First-principles data

We ran mBEEF on RbNaCdTe2 (I-4m2) and found that its calculated direct band gap is 1.630 eV.
When Ca2ZnO2Br2 (C2/m) is calculated with HSE, the wavenumber of the lowest-lying optical phonon at the Brillouin zone centre (negative if imaginary) is 55.54 1/cm.
When RbBa2TaO5 (Immm) is calculated with optB88-vdW, the formation energy is -3.16 eV/atom.
We ran r2SCAN+D4 on O (Cmcm) and found that its atomic volume is 11.6 Å³/atom.
When MnHgSe2 (R-3m) is calculated with optPBE-vdW, the density of states N(E) averaged over approximately E_F ± 0.2 eV is 0.300 states/eV per atom, the Fermi-surface average of v_F is 2.422 10⁵ m/s, the spin polarization ratio near the Fermi energy is -39.46 % and the maximum spin magnetic moment on a single atom is 2.961 Bohr magnetons.
We ran GGA-PBEsol on Pd5Pt (P4/mmm) and found that its C33 is 257.0 GPa, its C44 is 81.01 GPa, its ν_H is 0.381, its aggregate compressional wave velocity V_P is 4.618 km/s, its aggregate shear-wave velocity V_S is 2.023 km/s and its elastic-constant Debye temperature T_D is 278.2 K.
We ran PET-OMAD-S+D3(BJ) (machine-learned potential) on BeZn4S5 (I-4m2) (+1.2% isotropic strain within the (001) plane) and found that its wavenumber of the lowest-lying optical phonon at the Brillouin zone centre (negative if imaginary) is 71.25 1/cm.
We ran SCAN+rVV10 on scandium(III) telluride (Sc2Te3) (P21/m) and found that its atomic volume is 30.1 Å³/atom. In experiments on Sc2Te3 (Fddd), the volume is 29.41 Å³/atom (298 K, diffraction).
When NaIrSe2 (P-3m1) is calculated with GGA-PBEsol, the calculated direct band gap is 0.876 eV.
We ran SevenNet-l3i5 (machine-learned potential) on FeCo2Sb (I4/mmm) and found that its formation energy is -0.09 eV/atom.
When Co2HfGa (P4/mmm) (+3% isotropic strain within the (001) plane) is calculated with LAK, the magnetic moment is 0.25 μB/atom. As measured, unstrained Co2HfGa (Fm-3m) has a saturation moment per atom of 0.135 μB (at 4.2 or 5 K).
When NbZn2Ga (P4/mmm) is calculated with optB88-vdW (remark: doubtful: it includes the strain energy of another functional's geometry), the formation energy is -0.22 eV/atom.